tetragonal CrFe₅Al₄ [P4/mmm, No. 123] was studied in DFT-PBEsol, where its unit cell dimension a equals 2.812 Å, its c-axis lattice parameter equals 14.26 Å, its density equals 6.469 g cm⁻³ and its ⟨dNN⟩ equals 2.427 Å. trigonal NbTi₂SiC₄ [P3m1, No. 156] was studied in DFT (r2SCAN), where its unit cell dimension a equals 3.274 Å, its c-axis lattice parameter equals 10.91 Å, its density equals 4.340 g cm⁻³ and its ⟨dNN⟩ equals 1.990 Å. monoclinic HfTaW₂C₄ [C2/m, No. 12] was studied in DFT (r2SCAN), where its unit cell dimension a equals 10.40 Å, its b lattice parameter equals 3.138 Å, its c-axis lattice parameter equals 5.491 Å, its density equals 14.56 g cm⁻³, its ⟨dNN⟩ equals 2.183 Å and its β (conventional cell) equals 99.40 degrees. Within DFT (r2SCAN), orthorhombic Zr₃TiO₈ [Pmm2, No. 25] is found to have a unit cell dimension a of 3.552 Å, a b lattice parameter of 7.106 Å, a c-axis lattice parameter of 5.235 Å, a density of 5.649 g cm⁻³ and a ⟨dNN⟩ of 2.001 Å. orthorhombic Sr₃CaAu₆Ag₂ [F222, No. 22] (at 1 GPa) was studied in DFT (r2SCAN), where its unit cell dimension a equals 7.565 Å, its b lattice parameter equals 9.494 Å, its c-axis lattice parameter equals 16.34 Å, its density equals 9.624 g cm⁻³, its ⟨dNN⟩ equals 2.893 Å and its shortest bond length from Ca to its first coordination sphere equals 3.244 Å. Within DFT-PBEsol, orthorhombic CrNiSi [Pnma, No. 62] (spins 90° spiral) is found to have a unit cell dimension a of 5.683 Å, a b lattice parameter of 3.532 Å, a c-axis lattice parameter of 6.833 Å, a density of 6.719 g cm⁻³ and a ⟨dNN⟩ of 2.294 Å. In the lab, CrNiSi (Pnma) shows a = 5.667, b = 3.613, c = 6.887 Å (powder, Guinier X-ray diffraction, on the paper's own axes). monoclinic C₃ClN [P2₁/m, No. 11] was studied in HSE06+D3, where its unit cell dimension a equals 5.031 Å, its b lattice parameter equals 6.277 Å, its c-axis lattice parameter equals 6.072 Å, its density equals 1.487 g cm⁻³, its ⟨dNN⟩ equals 1.266 Å and its β (conventional cell) equals 95.42 degrees. Within DFT (r2SCAN), tetragonal PrMo₂Si₂C [P4/mmm, No. 123] is found to have a unit cell dimension a of 4.224 Å, a c-axis lattice parameter of 5.445 Å, a density of 6.853 g cm⁻³, a ⟨dNN⟩ of 2.318 Å, a shortest bond length from Mo to its first coordination sphere of 2.112 Å and a maximum first-shell Mo–neighbour separation r_max of 2.112 Å. As measured, PrMo2Si2C (P4/mmm) has a = 4.214, c = 5.409 Å (tetragonal CeCr2Si2C-type). Within DFT (r2SCAN), tetragonal TaCo₄Al₅ [P4/mmm, No. 123] is found to have a unit cell dimension a of 2.828 Å, a c-axis lattice parameter of 15.37 Å, a density of 7.454 g cm⁻³, a ⟨dNN⟩ of 2.484 Å, a shortest bond length from Al to its first coordination sphere of 2.444 Å and a maximum first-shell Al–neighbour separation r_max of 2.453 Å. hexagonal Ti₆Ge₂Si [P-62m, No. 189] was studied in DFT (r2SCAN), where its unit cell dimension a equals 6.885 Å, its c-axis lattice parameter equals 3.518 Å, its density equals 5.295 g cm⁻³ and its ⟨dNN⟩ equals 2.596 Å. monoclinic cobalt digermanide [C2/m, No. 12] (+2% biaxial strain in the (001) plane) was studied in DFT (r2SCAN), where its unit cell dimension a equals 8.483 Å, its b lattice parameter equals 3.464 Å, its c-axis lattice parameter equals 6.943 Å, its density equals 7.757 g cm⁻³, its ⟨dNN⟩ equals 2.417 Å and its shortest bond length from Co to its first coordination sphere equals 2.380 Å. Measurements on unstrained CoGe2 (face-centered orthorhombic) find a density of 7.5 g/cm³. Within hybrid DFT (HSE06), tetragonal MgZnGeSiAs₄ [I-4, No. 82] (-1.2% uniaxial strain along [110]) is found to have a unit cell dimension a of 5.738 Å, a c-axis lattice parameter of 11.16 Å, a density of 4.432 g cm⁻³, a ⟨dNN⟩ of 2.412 Å, a shortest bond length from Si to its first coordination sphere of 2.360 Å and a maximum first-shell Si–neighbour separation r_max of 2.366 Å. Within DFT (r2SCAN), orthorhombic Ta₇In [Cmmm, No. 65] (at 3 GPa) is found to have a unit cell dimension a of 6.591 Å, a b lattice parameter of 13.05 Å, a c-axis lattice parameter of 3.381 Å, a density of 15.77 g cm⁻³, a ⟨dNN⟩ of 2.839 Å and a shortest bond length from In to its first coordination sphere of 2.975 Å. rhombohedral strontium manganite [R-3c, No. 167] (spins ferromagnetic) was studied in DFT-PBEsol, where its unit cell dimension a equals 5.367 Å, its c-axis lattice parameter equals 13.03 Å, its density equals 5.842 g cm⁻³ and its ⟨dNN⟩ equals 2.021 Å. Within r²SCAN+D3(BJ), trigonal HfTaSnTe₆ [P3m1, No. 156] is found to have a unit cell dimension a of 3.931 Å, a c-axis lattice parameter of 20.32 Å, a density of 7.598 g cm⁻³, a ⟨dNN⟩ of 2.870 Å, a shortest bond length from Te to its first coordination sphere of 2.835 Å and a maximum first-shell Te–neighbour separation r_max of 2.907 Å. monoclinic Pb₅S₂Se₂Te [C2/m, No. 12] (-2.25% uniaxial strain along [010]) was studied in hybrid DFT (HSE06), where its unit cell dimension a equals 13.76 Å, its b lattice parameter equals 6.064 Å, its c-axis lattice parameter equals 9.734 Å, its density equals 7.995 g cm⁻³, its ⟨dNN⟩ equals 2.971 Å and its shortest bond length from S to its first coordination sphere equals 2.913 Å. Within DFT-PBEsol, trigonal Ta₃Nb₂CrC₆ [P3m1, No. 156] (-4.5% uniaxial strain along [1-100]) is found to have a unit cell dimension a of 3.030 Å, a c-axis lattice parameter of 15.22 Å, a density of 11.40 g cm⁻³, a ⟨dNN⟩ of 2.143 Å, a shortest bond length from C to its first coordination sphere of 2.052 Å and a maximum first-shell C–neighbour separation r_max of 2.231 Å. orthorhombic manganese ditelluride [Cmce, No. 64] (+1.6% biaxial strain in the (001) plane) was studied in rev-vdW-DF2, where its unit cell dimension a equals 3.842 Å, its b lattice parameter equals 6.549 Å, its c-axis lattice parameter equals 12.38 Å, its density equals 6.613 g cm⁻³, its ⟨dNN⟩ equals 2.665 Å and its shortest bond length from Mn to its first coordination sphere equals 2.665 Å. As measured, unstrained MnTe2 (Pa-3) has a density of 6.15 g/cm³ (from lattice constant). rhombohedral Mg₂Cd₃Se₃Te₂ [R3m, No. 160] (-3% biaxial strain in the (10-10) plane) was studied in DFT (r2SCAN), where its unit cell dimension a equals 4.492 Å, its c-axis lattice parameter equals 52.32 Å, its density equals 4.943 g cm⁻³, its ⟨dNN⟩ equals 2.629 Å, its shortest bond length from Mg to its first coordination sphere equals 2.531 Å and its maximum first-shell Mg–neighbour separation r_max equals 2.729 Å. Within DFT (r2SCAN), tetragonal Zr₅Cu₃ [P4/mmm, No. 123] (+1.5% biaxial strain in the (001) plane) is found to have a unit cell dimension a of 3.258 Å, a c-axis lattice parameter of 14.32 Å, a density of 7.066 g cm⁻³, a ⟨dNN⟩ of 2.849 Å, a shortest bond length from Zr to its first coordination sphere of 2.823 Å and a maximum first-shell Zr–neighbour separation r_max of 3.403 Å. Within hybrid DFT (HSE06), rhombohedral rubidium dibromoiodide [R-3m, No. 166] is found to have a unit cell dimension a of 5.620 Å, a c-axis lattice parameter of 24.43 Å, a density of 2.775 g cm⁻³, a ⟨dNN⟩ of 2.909 Å, a shortest bond length from I to its first coordination sphere of 2.705 Å and a maximum first-shell I–neighbour separation r_max of 2.705 Å. Experiment gives RbIBr2 (orthorhombic, Pnma) a density of 3.84 g/cm³. Within r²SCAN+rVV10, monoclinic SrGe₂I₆ [C2/m, No. 12] (+1% biaxial strain in the (001) plane) is found to have a unit cell dimension a of 18.79 Å, a b lattice parameter of 4.423 Å, a c-axis lattice parameter of 8.755 Å, a density of 4.632 g cm⁻³, a ⟨dNN⟩ of 3.033 Å and a shortest bond length from I to its first coordination sphere of 2.964 Å. orthorhombic In₂Au₄SbBi [Fmmm, No. 69] was studied in DFT-PBEsol (remark: doubtful: the k-mesh, or the interpolation on it, may be too coarse), where its unit cell dimension a equals 7.650 Å and its b lattice parameter equals 8.451 Å. Within r²SCAN+D3(BJ), monoclinic silicon disulfide [C2/m, No. 12] is found to have a unit cell dimension a of 16.03 Å, a b lattice parameter of 3.285 Å, a c-axis lattice parameter of 5.839 Å, a density of 3.001 g cm⁻³, a ⟨dNN⟩ of 2.242 Å and a β (conventional cell) of 95.44 degrees. Experiment gives SiS2 (orthorhombic, Ibam) a density of 2.02 g/cm³. Within DFT (r2SCAN), rhombohedral Hf₂ZrN₂ [R3m, No. 160] (at 2.5 GPa) is found to have a unit cell dimension a of 3.207 Å, a c-axis lattice parameter of 23.36 Å, a density of 11.41 g cm⁻³, a ⟨dNN⟩ of 2.262 Å, a shortest bond length from Zr to its first coordination sphere of 2.321 Å and a maximum first-shell Zr–neighbour separation r_max of 2.321 Å. Within DFT-PBEsol, CuNbO3 [C2/m] is found to have a unit cell dimension a of 9.541 Å, a b lattice parameter of 8.551 Å, a c-axis lattice parameter of 6.759 Å, a density of 4.925 g cm⁻³, a ⟨dNN⟩ of 1.834 Å and a β (conventional cell) of 90.21 degrees. Experimentally, CuNbO3 (C2/m) has a = 9.499, b = 8.439, c = 6.768 Å (powder X-ray diffraction, on the paper's own axes). Heusler Ni₂CuSn was studied in DFT (r2SCAN), where its unit cell dimension a equals 5.922 Å, its density equals 9.583 g cm⁻³ and its ⟨dNN⟩ equals 2.564 Å. Experimentally, Ni2CuSn (Fm-3m) has a = 5.932 Å (diffraction). monoclinic thiourea [P2₁/c, No. 14] was studied in HSE06+D3 (remark: doubtful: two programs disagree under rVV10), where its unit cell dimension a equals 4.120 Å. When it is measured, a = 4.237, b = 7.145, c = 13.009 Å (300 K, synchrotron X-ray powder diffraction, on the paper's own axes). monoclinic Ba₂AcLaO₄I₂ [Pm, No. 6] (Amm2 order with 71% unlike pairs) was studied in hybrid DFT (HSE06), where its unit cell dimension a equals 6.120 Å, its b lattice parameter equals 6.210 Å, its c-axis lattice parameter equals 7.796 Å, its density equals 5.838 g cm⁻³ and its ⟨dNN⟩ equals 2.682 Å. Within DFT (r2SCAN), tetragonal TaRh₂Al [P4/mmm, No. 123] (-3% uniaxial strain along [110]) is found to have a unit cell dimension a of 2.860 Å, a c-axis lattice parameter of 6.983 Å, a density of 12.04 g cm⁻³, a ⟨dNN⟩ of 2.586 Å, a shortest bond length from Rh to its first coordination sphere of 2.531 Å and a maximum first-shell Rh–neighbour separation r_max of 3.154 Å. monoclinic Ag₂Al₂S₃Te [C2, No. 5] (-0.8% uniaxial strain along [001]) was studied in hybrid DFT (HSE06), where its unit cell dimension a equals 12.09 Å, its b lattice parameter equals 5.832 Å, its c-axis lattice parameter equals 5.980 Å, its density equals 4.370 g cm⁻³, its ⟨dNN⟩ equals 2.381 Å and its shortest bond length from Al to its first coordination sphere equals 2.265 Å. Within DFT (r2SCAN), tetragonal Ag₆GeSO₈ [I4₁/amd, No. 141] is found to have a unit cell dimension a of 6.975 Å, a c-axis lattice parameter of 18.30 Å, a density of 6.564 g cm⁻³ and a ⟨dNN⟩ of 1.861 Å. Experimentally, it has a = 7.149, c = 18.063 Å (diffraction).